DFT results

compound & space group & case & theory & remark & result & measured \\
\hline
post-aragonite CCaO$_3$ & - & P = 2 GPa & PBEsol & - & atomic volume 10.1 Å³/atom & CCaO3 (R-3c) at ambient pressure: volume = 12.24 Å³/atom (diffraction) \\
PbSe$_5$Sr$_4$ & I4/mmm & in the Sr$_4$PbS$_5$ lattice & PBEsol & - & conduction-band effective mass 0.16 m0 & - \\
WS2 & P-6m2 & +1.5% biaxial strain in the (0001) plane & rev-vdW-DF2 & - & harmonic average of the effective mass of holes over crystal directions 0.688 m0; strain energy per atom 6.887 meV/atom; mean in-plane normal stress in the tension-positive convention 4.035 GPa & WS2 (single layer, P63/mmc): hole mass = 0.39 m_e (monolayer, film, 300 K, parabolic fit of ARPES bands) \\
MgRhF6 & R-3 & - & PBEsol & - & atomic volume 12.6 Å³/atom & - \\
Al$_2$CuTi$_2$ & R3m & +1% strain applied along the [0001] axis & r2SCAN & - & unit cell dimension a 2.869 Å; unit-cell edge length c 33.28 Å; theoretical density 4.477 g cm⁻³; average nearest-neighbour interatomic distance 2.714 Å; shortest Al nearest-neighbour distance 2.588 Å; maximum distance from Al to its first-shell neighbors 2.869 Å & - \\
Hf$_3$OPd & Cmcm & - & GAM & doubtful: it includes the strain energy of another functional's geometry & formation energy per atom -1.02 eV atom⁻¹ & - \\
ZrCo7 & Fm-3m & on the lattice of ZrIr7 & PBEsol & - & K$_0$ 54 GPa & - \\
CuIr$_3$La$_2$Zn$_4$ & P$\bar{4}$m2 & - & optPBE-vdW & - & atomic volume 19.1 Å³/atom & - \\
CuRu$_4$Sb$_3$Sr$_2$ & P$\bar{4}$m2 & - & SevenNet-l3i5 (machine-learned potential) & - & min. optical phonon freq. at Γ (imag. as negative) -25.95 cm⁻¹ & - \\
IrOs$_3$Ta$_{12}$ & I4/mmm & - & r2SCAN & - & formation energy per atom -0.33 eV atom⁻¹ & - \\
Bi$_4$Ni$_3$PtTi$_3$ & Cm & - & HSE06 & - & calculated direct band gap 1.086 eV & - \\
FeKSe$_2$ & C2/c & (001) plane strained biaxially by +1.5%, remaining dimensions unchanged & HSE06 & - & calculated direct band gap 2.252 eV; maximum atom-resolved spin moment 3.634 μ_B & unstrained FeKSe2 (C2/c): ordered moment = 3 μB (for Fe, give or take 0.2) \\
AlCoMnRh & F$\bar{4}$3m & - & r2SCAN & - & calculated bandgap energy 0.00 eV & - \\
TlY$_3$ & Pm$\bar{3}$m & under biaxial strain of +0.75% in the (111) plane & PBEsol & - & min. optical phonon freq. at Γ (imag. as negative) 83.19 cm⁻¹ & - \\
O$_7$Pb$_2$Ta$_2$ & Fd$\bar{3}$m & in the Ca$_2$Ta$_2$O$_7$ lattice & r2SCAN & - & ν (Hill average) 0.314; longitudinal sound speed in the polycrystalline material 5.933 km/s; speed of sound (shear waves, polycrystal) 3.090 km/s; Debye temperature Θ$_D$ from the average sound velocity 438.1 K & - \\
GeORb & I4/mmm & - & PBEsol & - & formation energy per atom -0.88 eV atom⁻¹ & - \\
Cu$_3$Hf$_2$Pt$_3$ & Pmmm & P = 6 GPa & PBEsol & - & average DOS within approximately ±0.2 eV of the Fermi level 0.698 states/eV per atom & - \\
O$_{12}$Tl$_6$W & R$\bar{3}$ & - & evGW0@PBEsol & - & calculated bandgap energy 0.87 eV & - \\
Pd2S & P63/mmc & - & M11-L & - & average DOS within approximately ±0.2 eV of the Fermi level 0.552 states/eV per atom & - \\
C8H8OSe2 & P-1 & - & HSE06+D3 & - & atomic volume 11.1 Å³/atom & - \\
ZrTi3Si3Ge & Pm & +3.6% shear strain between [100] and [010] & PBEsol & - & average DOS within approximately ±0.2 eV of the Fermi level 0.379 states/eV per atom; strain energy per atom 5.246 meV/atom; shearing stress 2.977 GPa & - \\
HgIn2PbI3Cl & P1 & P1 order with 40% unlike pairs & WC & - & harmonic average of the effective mass of holes over crystal directions 0.517 m0 & - \\
CH$_7$P$_7$O$_4$ & Pc & under biaxial strain of +1% in the (100) plane & HSE06+D3 & - & calculated bandgap energy 1.91 eV & - \\
AlB$_4$N$_5$ & I$\bar{4}$m2 & under biaxial strain of -0.5% in the (100) plane & LDA & - & conduction-band effective mass 0.50 m0 & - \\